Simulation summary

PBEsol gives orthorhombic MnFe3Al2 (Cmmm) (at 8 gigapascals) an average volume per atom of 10.7 Å^3/atom.

HSE06 gives orthorhombic ordered Al0.625Ga0.375N (C222) a longest center-to-vertex distance in the Ga coordination polyhedron of 2.103 Å.

r2SCAN predicts that rhombohedral V2Cr3Ru (R-3m) (lattice parameters set to Ta2Cr3Ru values) has a net magnetic moment μ of 0.27 μB per atom.

MS1 predicts that tetragonal AgCu3Bi3 (I4mm) (remark: doubtful: it includes the strain energy of another functional's geometry) has a formation energy per atom of 0.20 eV per atom.

PET-OMat-S (machine-learned potential) gives orthorhombic Co3Ni7 (Amm2) (+2% [100] uniaxial strain, lateral dimensions fixed) a strain energy Es of 3.473 meV atom⁻¹ and a uniaxial stress σ (positive in tension) of 5.120 GPa.

HSE06 gives HfFe3PtNi (Pmm2) (at 2.5 GPa) (remark: doubtful) an average volume per atom of 14.4 Å^3/atom.

HSE06 predicts that rhombohedral Sc2NbMo3 (R-3m) has an average volume per atom of 18.5 Å^3/atom.

SCAN gives orthorhombic Cs2GeClBr3 (Immm) (-3% biaxial strain parallel to (001)) an effective mass of electrons of 0.16 m_0.

LDA predicts that HfVSe2Te2 (Cm) has an electron spin polarization in an energy window around EF of 71.33 % and a largest single-site spin moment (m_max) of 1.456 μ_B.

HSE06 predicts that tetragonal Sc5Sb4Te (I4/m) has a calculated Eg of 0.00 eV.

LDA gives triclinic C8H8O2Te2 (P-1) a calculated direct gap Eg,dir of 0.508 eV.

r2SCAN predicts that C10H8I2N2Pt (C2/c) (at 4 GPa) (remark: doubtful) has an effective mass of electrons of 2.49 m_0.

HSE06 predicts that orthorhombic LiHS (Pmc21) has a calculated direct gap Eg,dir of 4.677 eV and a hole eff. mass (directional harmonic avg.) of 0.925 m_0.

PET-OMAD-S (machine-learned potential) predicts that monoclinic HfScCu2Si2 (P21/m) has an average volume per atom of 15.0 Å^3/atom.

PET-OMat-S (machine-learned potential) gives tetragonal Ni3PdPt4Pb4 (I4mm) (-3% biaxial strain parallel to (100)) an average volume per atom of 18.0 Å^3/atom.

In experiments on C28H20N2O2S2 (P21/c), a = 5.572 Å (single crystal, 123 K, single-crystal X-ray diffraction, on the paper's own axes). r2SCAN+D3(BJ) predicts that monoclinic C28H20N2O2S2 (P21/c) (at 2 gigapascals) has a cell length a of 5.333 Å, a unit cell dimension b of 11.03 Å, a lattice parameter c of 16.48 Å, a mass density of 1.680 g/cm^3, an average nearest-neighbor distance ⟨dNN⟩ of 1.171 Å and a d_min(C–first shell) of 1.076 Å.